Formula & Symmetry & System & Method & Remark & Magnetic moment [μB/atom] & lab value \\
\hline
Co5Al3 & Im-3m & - & PBEsol & - & 0.50 & - \\
CoMn3B2 & Fmm2 & - & HSE06 & - & 1.99 & - \\
Hf2TiMnAl3 & P6mm & - & r²SCAN & doubtful & 0.31 & - \\
MnRu2Bi & Immm & - & r²SCAN & - & 1.04 & - \\
IrCoNi2Si2 & P4mm & at the lattice parameters of IrPdNi2Si2 & r2SCAN+SOC & - & 0.26 & - \\
manganous oxide & P42/mmc & - & HSE06 & not the ground state & 2.48 & - \\
ZrFe3Co2 & Imm2 & - & r2SCAN+rVV10 & - & 1.76 & - \\
Nb2V2Au3 & P3m1 & - & WC & not the ground state & 0.19 & - \\
Mg8Ir2MnCu & P422 & - & MS-B86bl & not the ground state & 0.38 & - \\
TiAu2 & I4/mmm & (100) in-plane biaxial strain of +2.4%, no out-of-plane cell relaxation & r2SCAN+D3(BJ) & - & 0.21 & - \\
Fe3Ga & Immm & +2% uniaxial strain along [010], other dimensions held & PBEsol+SOC & - & 1.75 & - \\
AgMn2InTe4 & I-42m & +1.5% biaxial strain in the (001) plane, other dimensions held & MS0 & - & 0.00 & - \\
Fe2CoSi & F-43m & at the lattice parameters of Fe2CoGe & AM05 & - & 1.23 & unstrained Fe2CoSi (F-43m): saturation moment per atom 1.3 μB (polycrystal, 1.8 K, SQUID magnetometry) \\
Lu2HfIr3Co3In3 & Imm2 & - & r²SCAN & not the ground state & 0.17 & - \\
WFe5 & P-62m & at the lattice parameters of WNi5 & LDA & - & 0.00 & - \\
MnCo5Ni2 & I4/mmm & - & r²SCAN & - & 1.76 & - \\
gadolinium indate & R-3c & - & LDA+U & - & 1.40 & - \\
Co2FePb & Fm-3m & - & PBEsol+SOC & - & 1.42 & - \\
FeNi3 & I4/mmm & - & LDA & - & 1.09 & FeNi3 (Pm-3m): saturation moment per atom 1.183 μB (magnetic induction) \\
La3Fe2RuCo6 & C2/m & - & r²SCAN & - & 1.06 & - \\
Heusler TiFe2Al & - & - & LDA & - & 0.22 & TiFe2Al (phase not stated): saturation moment per atom 0.0275 μB (4.2 K) \\
ilmenite NiTiO3 & R-3 & +4.5% uniaxial strain along [1-100], other dimensions held & PBEsol & not the ground state & 0.40 & unstrained NiTiO3 (R-3): saturation moment per atom 0.446 μB (in a saturating field, 1.5 K, pulsed-field magnetisation) \\
NbCo5 & Cmmm & - & r2SCAN+rVV10 & - & 1.07 & - \\
Mn2CoGa & F-43m & biaxial ε_∥ = +3.6%, (001) plane & rSCAN & - & 1.99 & unstrained Mn2CoGa (F-43m): saturation moment per atom 0.525 μB (5 K, magnetometry) \\
Co3Ni & P-6m2 & - & LDA & - & 1.34 & - \\
chromium diantimonide & I4/mcm & - & LDA & - & 0.70 & saturation moment per atom 0.4 μB (saturation moment) \\
ZrIrCoAl & F-43m & (001) in-plane biaxial strain of +2.4%, no out-of-plane cell relaxation & vdW-DF-cx & - & 0.26 & - \\
V3O4 & I4/mmm & at the lattice parameters of Ti3O4 & N12 & doubtful & 0.18 & - \\
Ti2FeIr2PdAl2 & P-4m2 & - & HSE12s & - & 0.28 & - \\
CrAu3 & Pm-3m & - & PBEsol & not the ground state & 0.00 & - \\
TaCo2Al & Fm-3m & -2.25% uniaxial strain along [110] & WC & - & 0.48 & unstrained TaCo2Al (Fm-3m): saturation moment per atom 0.375 μB \\
EuPtAgGe2 & I-4m2 & - & PBEsol+SOC & not the ground state & 1.35 & - \\